PBE+D3 run on orthorhombic PBr₃ (phosphorus(III) bromide) (space group Pnma) finished: volume = 32.3 Å³ per atom
DFT-HSE06 run on LiFe(O2)2 (space group P42/n) finished: energy of formation = -0.83 eV per atom
r²SCAN+rVV10 run on orthorhombic Tl₂Cu₃O₄ (space group Cmmm) finished: net moment = 0.00 μB per atom
DFT-HSE06 run on hexagonal ammonium fluoride finished: calculated least direct gap = 8.08 eV, density = 1.01 g/cm³, energy above competing phases = -43 meV/atom [measured: density = 1.009 g/cm³ (hexagonal)]
DFT-r2SCAN run on hexagonal Cs₂Ti(TeO₃)₃ (space group P6₃/m) finished: net moment = 0.00 μB per atom
r²SCAN+rVV10 run on tetragonal NaTaCl₆ (sodium hexachlorotantalate) (space group P4₂/m) finished: calculated band gap = 3.08 eV
DFT-r2SCAN run on orthorhombic Li₇Ti₁₀Ni₁₁Al₁₁ (space group Pmm2) (remark: the magnetic order is undecided) finished: largest atomic moment = 0.27 μB, magnetisation = 0.01 T, size of the spin polarisation at Fermi level = 37 %, lead of parallel spins over the best other order = 0.0 meV per magnetic atom
DFT-r2SCAN run on hexagonal Cs₃AuO (caesium auride oxide) (space group P6₃/mmc) finished: volume = 37.8 Å³ per atom [measured: volume = 37.49 Å³/atom (diffraction)]
DFT-PBE run on hexagonal KSnAs (space group P6₃mc) finished: volume = 32.6 Å³ per atom [measured: volume = 31.13 Å³/atom (diffraction)]
DFT-r2SCAN run on tetragonal PrPd₂In₇ (space group I4/mmm) (remark: 4f moments left out) finished: net moment = 0.00 μB per atom
DFT-PBEsol run on Yb2PdGe6 (space group Amm2) finished: energy to lift an f electron into the empty bands, in the Hubbard-I limit = 6.4 eV
DFT-r2SCAN run on tetragonal Ni₂CoAl (space group P4/mmm) finished: net moment = 0.53 μB per atom
DFT-HSE06 run on kesterite CZGeSe finished: energy of formation = -0.50 eV per atom
DD-r²SCANH with spin-orbit coupling run on monoclinic ThS₂O₇(SO₄) (space group C2) finished: excess of the least direct gap over the band gap by DD-r2SCANH = 0.06 eV
DFT-r2SCAN run on BaSnN2 (space group I-42d) finished: energy of formation = -0.44 eV per atom
r²SCAN+rVV10 run on CsLiNb2O6 (space group P-3) finished: shear modulus = 25 GPa, Young's modulus = 65 GPa
DFT-PBE run on monoclinic CaCrF₅ (space group C2/c) finished: largest atomic moment = 2.33 μB, magnetisation = 0.00 T, lead of parallel spins over the best other order = -2 meV per magnetic atom
r²SCAN+rVV10 run on orthorhombic RaAg₂SnTe₄ (space group I222) finished: calculated band gap = 0.00 eV
r²SCAN+U run on tetragonal AgFeO₂ (silver iron oxide) (space group I4̄m2) finished: largest atomic moment = 3.71 μB, magnetisation = 0.00 T, lead of parallel spins over the best other order = -240.9 meV per magnetic atom
DFT-r2SCAN run on orthorhombic La₄Mg₂PdAl₃ (space group Immm) finished: volume = 27.7 Å³ per atom
DFT-HSE06 run on trigonal Mo₄As₂S₁₁ (space group P3) finished: calculated least direct gap = 2.19 eV
DFT-r2SCAN run on monoclinic Tl₄WO₅ (space group P2₁) finished: calculated band gap = 2.28 eV
DFT-r2SCAN run on LuNi2Si2 (space group I4/mmm) finished: bulk modulus = 153 GPa
DFT-r2SCAN run on orthorhombic K₂Li₄Mn₃S₆ (space group Cmm2) finished: volume = 20.7 Å³ per atom
HSEsol run on orthorhombic K₂S₃ (dipotassium trisulfide) (space group Cmc2₁) finished: calculated least direct gap = 2.41 eV, density = 2.20 g/cm³, energy above competing phases = -22 meV/atom [measured: density = 2.102 g/cm³]
r²SCAN+U run on monoclinic LiNiMnO₄ (space group P2/m) finished: energy of formation = -1.62 eV per atom
DFT-r2SCAN run on orthorhombic YNiPb₂ (space group Cmcm) finished: net moment = 0.00 μB per atom
DFT-HSE06 run on orthorhombic Cs₂SiSb₂ (space group Ibam) finished: calculated band gap = 1.20 eV
DFT-HSE06 run on monoclinic KB₂AsO₆ (space group Cc) finished: volume = 10.9 Å³ per atom
DFT-r2SCAN run on trigonal Mn₂Ag₁₅O₃ (space group P3̄m1) finished: largest atomic moment = 3.44 μB, magnetisation = 0.00 T, size of the spin polarisation at Fermi level = 0.0 %, lead of parallel spins over the best other order = -77 meV per magnetic atom
DFT-r2SCAN run on orthorhombic KGd₂Cl₄F₃ (space group Cmmm) finished: energy of formation = -3.23 eV per atom
DFT-r2SCAN run on orthorhombic K₂MnN₂H₂ (space group Ibam) finished: net moment = 0.00 μB per atom